According to HSE, ordered MoSe0.5S1.5 (P3m1, #156) has a theoretical band gap of 1.17 eV. Experiment gives MoSe0.5S1.5 (alloy, P63/mmc) an optical gap of 1.79 eV (1 layer, photoluminescence).